Simulation summary

Q: What does optB88-vdW give for wurtzite AlN (P63mc) (at 4.5 GPa)?
A: The atomic volume is 10.5 Å³/atom.
Experiment gives AlN (P63mc) at ambient pressure a volume of 10.43 Å³/atom (diffraction).

Q: What does DFT-PBEsol give for cubic boron arsenide (+1.6% uniaxial strain along [001])?
A: The atomic volume is 13.7 Å³/atom.
When unstrained BAs (F-43m) is measured, the volume is 13.63 Å³/atom (diffraction).

Q: What does DFT (LDA) give for Pd2CuAu (P3m1)?
A: The atomic volume is 14.1 Å³/atom.

Q: What does DFT-PBE give for WC-type HfS (P-6m2)?
A: The atomic volume is 17.2 Å³/atom.

Q: What does SevenNet-0 (machine-learned potential) give for CsCl-type RhIn?
A: The atomic volume is 17.0 Å³/atom.
Experiment gives it a volume of 16.32 Å³/atom (diffraction).

Task: estimate the PET-OMAD-S (machine-learned potential) result for rocksalt magnesium oxide (-0.8% uniaxial strain along [001]).
Answer: atomic volume 9.3 Å³/atom
Experiment gives unstrained MgO (Fm-3m) a volume of 9.34 Å³/atom (diffraction).

Q: What does DFT (LDA) give for TlSe-type thallium indium diselenide?
A: The atomic volume is 25.7 Å³/atom.
Measurements on TlInSe2 (I4/mcm) find a volume of 27.77 Å³/atom (diffraction).

Q: What does DFT-PBEsol give for RbKTe (F-43m)?
A: The atomic volume is 47.3 Å³/atom.

Q: What does DFT-PBE give for Al3NSb2 (I-4m2)?
A: The atomic volume is 21.6 Å³/atom.

Q: What does optB86b-vdW give for B2 BePd (Pm-3m)?
A: The atomic volume is 11.2 Å³/atom.
As measured, BePd (Pm-3m) has a volume of 11.13 Å³/atom (diffraction).

Task: estimate the GFN1-xTB (tight binding) result for SiC (silicon carbide) (P-6m2).
Answer: atomic volume 9.8 Å³/atom
In the lab, SiC (R3m) shows a volume of 10.36 Å³/atom (diffraction).

Task: estimate the r2SCAN+SOC result for AlB2N2P (P3m1).
Answer: atomic volume 9.6 Å³/atom